Calculations on monoclinic Ni6VNb [C2/m] with DFT-PBEsol yield a density of states within about 0.2 eV of the Fermi energy of 0.531 states/eV per atom.
Calculations on In2Al3N2As3 [R3m] (at 2 GPa) with DFT (r2SCAN) yield a density of states within about 0.2 eV of the Fermi energy of 0.065 states/eV per atom.
Calculations on monoclinic GaScO3 [C2/m] (-3% axial strain in the [100] direction) with PET-OMat-S+D3(BJ) (machine-learned potential) yield a strain energy of 5.029 meV atom⁻¹ and an applied uniaxial stress (σ > 0 for tension) of -4.435 GPa.
With MACE-MPA-0+D3(BJ) (machine-learned potential), we obtain for B6Sb5N [P31m] a lowest Γ-point phonon frequency excluding acoustic modes (imaginary reported as negative) of 95.57 cm^-1.
Calculations on SrTaNb2O6 [Amm2] (-3% biaxial strain in the (100) plane, other dimensions held) with DFT (r2SCAN) yield a density of states within about 0.2 eV of the Fermi energy of 0.320 states/eV per atom, a strain energy of 38.32 meV atom⁻¹ and a mean in-plane stress σ_∥ (positive = tensile) of -16.90 GPa.
Calculations on L10 FeNi with DFT-PBE yield a V/N of 11.3 Å³/atom. Experiment gives it a volume of 11.49 Å³/atom (diffraction).
Calculations on tetragonal Pb2AlGaMn2 [P4mm] with DFT (r2SCAN) yield a ΔH_f of 0.02 eV per atom.
With PET-OMat-S (machine-learned potential), we obtain for RuNi2Ga [Fm-3m] a lowest Γ-point phonon frequency excluding acoustic modes (imaginary reported as negative) of 137.5 cm^-1.
With vdW-DF-C09, we obtain for orthorhombic Mo3WS8 [Pmm2] (remark: doubtful) an average electron effective mass of 0.74 m_e.
With PBE+D3(BJ), we obtain for orthorhombic BeBrCl [Pbam] (-1% axial strain in the [001] direction) a longest Br–neighbour distance in the first coordination sphere of 2.184 Å and a mean lateral strain ε_lat of 0.204 %.
With SevenNet-0 (machine-learned potential), we obtain for orthorhombic NbZrHf2O8 [Pmm2] (remark: without LO-TO splitting) a highest Γ-point phonon frequency of 607 cm^-1.
With revPBE, we obtain for monoclinic CsH2SbO4 [P2_1] ((001)-plane biaxial strain: -2.25%, cell clamped out of plane) a computed electronic band gap of 2.72 eV.
Calculations on antifluorite K2Te (under an applied pressure of 4 GPa) with mBJ yield a computed smallest valence-to-conduction band gap at the same k-point of 4.574 eV.
Calculations on RbFe2Bi2 [I4/mmm] (spins alternating (100) planes) with DFT-PBEsol yield a computed electronic band gap of 0.00 eV.
Calculations on monoclinic GeSi2N4 [P2_1/m] (ε_biax = +3% in the (001) plane) with DFT-PBEsol yield a harmonic mean of the directional hole effective masses of 1.074 m_e and a mean in-plane stress σ_∥ (positive = tensile) of 11.51 GPa.
Calculations on Si with DFT (r2SCAN) yield a bulk modulus B of 97 GPa. Measurements on it find a bulk modulus of 100 GPa (cubic).
Calculations on orthorhombic Ni2FeMn [Pmmm] (ε_biax = +2% in the (100) plane) with DFT-PBE yield a density of states within about 0.2 eV of the Fermi energy of 0.824 states/eV per atom, a spin polarization around the Fermi energy of -52.75 %, a max. atomic spin moment m_s of 3.395 μB, a strain energy of 8.381 meV atom⁻¹ and a mean in-plane stress σ_∥ (positive = tensile) of 5.649 GPa.
Calculations on TeSe5 [P1] (-2% uniaxial strain along [001]) with DFT-PBEsol yield a longest Se–neighbour distance in the first coordination sphere of 2.645 Å and a mean lateral strain ε_lat of 0.797 %.
Calculations on hexagonal CdCsBr3 [P6_3/mmc] with DFT-PBEsol yield a lowest Γ-point phonon frequency excluding acoustic modes (imaginary reported as negative) of 20.69 cm^-1, a mean clamped-ion dielectric constant of 3.568 and a zero-frequency electronic refractive index (directional average) of 1.889. In the lab, it shows a refractive index of 1.76 (hexagonal, at 1000 nm).
Calculations on hexagonal MnNBr [P-6m2] with DFT (LDA) (remark: not the ground state) yield a max. atomic spin moment m_s of 4.116 μB.
With rev-vdW-DF2, we obtain for SnGe [I-4m2] (remark: doubtful: it includes the strain energy of another functional's geometry) a ΔH_f of 0.14 eV per atom.
With RPBE, we obtain for AlZr2N MAX phase (remark: doubtful: it includes the strain energy of another functional's geometry) a ΔH_f of -1.11 eV per atom.
With DFT-PBE, we obtain for tetragonal TiZrBa2O6 [P4/mmm] (ε_biax = -1.5% in the (001) plane) a lattice strain perpendicular to the (001) planes of 0.967 %.
With DFT-PBEsol, we obtain for alpha-cristobalite SiO2 a computed smallest valence-to-conduction band gap at the same k-point of 5.516 eV. As measured, SiO2 (P42/mnm) has an optical gap of 8.75 eV (single crystal, 290 K, optical absorption threshold).
Calculations on tetragonal InSb [P4/nmm] with r2SCAN+rVV10 (remark: doubtful) yield a density of states within about 0.2 eV of the Fermi energy of 0.200 states/eV per atom and an avg. Fermi velocity v_F of 5.667 10⁵ m/s.
Calculations on tetragonal NiPt2Fe [P4/mmm] with DFT (r2SCAN) yield a magnetic moment of 1.28 μB per atom.
With GFN1-xTB (tight binding), we obtain for cubic NiSi [Fm-3m] an E − E(Pnma) of 171.1 meV atom⁻¹.
With DFT-PBEsol, we obtain for monoclinic K5RbCl6 [C2/m] (ε_biax = +2.25% in the (100) plane) a harmonic mean of the directional hole effective masses of 1.596 m_e, a strain energy of 2.200 meV atom⁻¹ and a mean in-plane stress σ_∥ (positive = tensile) of 0.536 GPa.
With PBE+U, we obtain for monoclinic V2Ti7Li2O19 [C2/m] a lattice parameter along the a axis of 12.28 Å, a b-axis lattice constant of 3.814 Å, a lattice parameter c of 15.73 Å and a cell angle beta (conventional cell) of 104.4 °.
With DFT (r2SCAN), we obtain for monoclinic Ti2SiGe [C2/m] a ΔH_f of -0.50 eV per atom.
Calculations on trigonal VTiHfN3 [P-3m1] (P-3m1 chemical order, 0% hetero-pairs) with PET-MAD-S 1.6 (machine-learned potential) yield a ΔH_f of -1.69 eV per atom.
With PBE+D3(BJ), we obtain for trigonal Pt3VSe8 [P-3m1] (+1% axial strain in the [1-100] direction) a V/N of 20.0 Å³/atom.